Calculated properties

At the GGA-PBEsol level, cubic CuMoTi₂ (Fm3̄m) shows an incompressibility of 170 GPa.
According to HSE, a Ga atom occupying an In lattice site (Ga_In) (next to 3 Pd, 2 Pt and 6 Ti) in hexagonal In₂PdPtTi₂ (P6̄m2) (1 out of 12) has a density of states within about 0.4 eV of the Fermi energy of 0.484 states/eV per atom.
According to SevenNet-l3i5 (machine-learned potential), monoclinic BiAgBaSe₃ (P2₁/m) has an incompressibility of 32 GPa.
According to MACE-MPA-0 (machine-learned potential), RhNi3Pt (Cm) has an incompressibility of 218 GPa.
At the r²SCAN+D3(BJ) level, a nanosheet of trigonal Sc₂CF₂ (P3̄m1) (layer count 1) shows a cleavage energy Ecl of 0.51 J/m².
At the r²SCAN level, hexagonal MoHfN₂ (P6̄m2) shows a density of states within about 0.4 eV of the Fermi energy of 0.421 states/eV per atom.
At the r²SCAN level, a (010) slab of double perovskite TiNiLa₂O₆ (11.1 Å thick film) shows a largest local spin magnetic moment μ_spin of 1.659 Bohr magnetons.
According to HSE12s, the (110) surface of Hf3Zr2CN4 (I4/mmm) (4.5 Å film) has a density of states within about 0.2 eV of the Fermi energy of 0.403 states/eV per atom.
According to r²SCAN+SOC, a W atom occupying a Nb lattice site (W_Nb) in tetragonal Ru₆MoNb (P4/mmm) (1 out of 4) (remark: doubtful: it includes the strain energy of another functional's geometry) has a substitutional energy of 0.57 eV.
At the GGA-PBEsol level, a Ga atom occupying a Sn lattice site (Ga_Sn) (next to 1 Ge and 3 Sn) in trigonal Sn₅Ge₇ (P3) (1 out of 15) shows a density of states within about 0.4 eV of the Fermi energy of 0.142 states/eV per atom.
At the MACE-MPA-0+D3(BJ) (machine-learned potential) level, a (112̄0) slab of rhombohedral zinc metasilicate (R3m) (6.3 Å thick film) shows a surface energy of -0.03 J/m².
According to LDA, a (0001)-oriented film of CoRh₂ (roughly 13 Å in thickness, a {111} face of the cubic parent, outermost rhodium substituted with iridium) has a workfunction of 5.89 eV.
At the TM level, tetragonal Fe₂UP₂ (I4/mmm) shows a net spin moment of 0.17 μ_B/atom.
At the WC level, monoclinic CsCl₂ (C2/m) (remark: doubtful: it includes the strain energy of another functional's geometry) shows an E_form of -1.43 eV atom⁻¹.
According to HSE12s, Sc4PdAg3 (P4/mmm) has a density of states within about 0.4 eV of the Fermi energy of 0.610 states/eV per atom.
According to r²SCAN+SOC, a Zn atom occupying a Mg lattice site (Zn_Mg) in monoclinic Rh₃MgB (C2) (1 out of 6) has a density of states within about 0.4 eV of the Fermi energy of 0.628 states/eV per atom.
According to HSE, the (100) surface of Sr2FeReO6 (I4/m) (5.5 Å film) has a computed E_gap of 2.07 eV.
At the GGA-PBEsol level, a (010) slab of monoclinic Al₄InAs₃Sb₂ (Cm) (4.2 Å thick film) shows an electron affinity of 3.76 eV.
At the LDA level, a neutral Al interstitial in Ag3Al5 (P2/m) (32-atom cell) shows a density of states within about 0.4 eV of the Fermi energy of 0.292 states/eV per atom.
At the HSEsol level, a nanosheet of monoclinic Sn₄HfS₉Se (Cm) (layer count 1) shows a computed min. direct gap of 1.788 eV and a hole effective mass (harmonic mean over directions) of 0.305 mₑ.
At the r²SCAN level, a Mo atom occupying a W lattice site (Mo_W) in β-tungsten monoboride (Cmcm) (1 out of 14) shows a substitutional energy of -0.36 eV.
According to HSEsol, the (10-11) surface of GaSiO3 (P-31m) (10.1 Å film) has a valence band maximum below the vacuum level of 7.89 eV.
At the rVV10 level, 4H-AgI (P63mc) shows a hole effective mass (harmonic mean over directions) of 0.533 mₑ.
At the MS-PBEl level, a neutral Zr vacancy in BaZrWN4 (P21/m) (28-atom cell, from the pure elements) (remark: doubtful: it includes the strain energy of another functional's geometry) shows a ΔEf of 9.81 eV.
At the PET-MAD-S 1.6 (machine-learned potential) level, a neutral Zn monovacancy (V_Zn) (site 1 of 2) in monoclinic Zn₂Sr₃Ba (C2/m) (36-atom supercell, referenced to the pure elements) shows a ΔEf of 0.62 eV.
According to r²SCAN, a Ti atom occupying a Hf lattice site (Ti_Hf) in tetragonal CuHfGe₂ (P4/nmm) (1 out of 8) has a substitutional energy of 0.38 eV.
At the HSE level, S substituting for Se in Rb2CdSe2O6 (R-3m) (1 in 6) shows a computed widest band gap in the vicinity of the Fermi level of 4.803 eV and a computed occupied-unoccupied gap of 4.803 eV. In experiments on undoped Rb2CdSe2O6 (R-3m), the band gap is 4.75 eV (powder, UV-vis diffuse reflectance).
According to r²SCAN, a neutral Zn monovacancy (V_Zn) (5-fold site) in tetragonal AlZn₃Pd₄Sr₂ (P4̄m2) (30 atoms/cell) has a density of states within about 0.4 eV of the Fermi energy of 0.361 states/eV per atom.
At the HSE level, a (001) slab of tetragonal LaCaSe₂ (I4₁/amd) (17.8 Å thick film) shows a computed E_gap of 0.00 eV.
According to r²SCAN, a (110) slab of orthorhombic Sn₂Ni₃Sb (Cmcm) (11.8 Å thick film) has an average distance from each atom to its closest neighbor of 2.532 Å, a slab thickness between the outermost nuclei of 9.926 Å and a shortest interatomic distance of 2.507 Å.
At the vdW-DF-cx level, trigonal Mo₃NbSe₄Te₄ (P3m1) shows a density of states within about 0.4 eV of the Fermi energy of 0.332 states/eV per atom.
According to GGA-PBEsol, a H atom occupying an O lattice site (H_O) (site 1 of 3) in θ-alumina (C2/m) (with 4.17% hydrogen) has a computed widest band gap in the vicinity of the Fermi level of 4.138 eV and a computed occupied-unoccupied gap of 0.246 eV. Experimentally, undoped Al2O3 (θ, C2/m) has a band gap of 7.4 eV.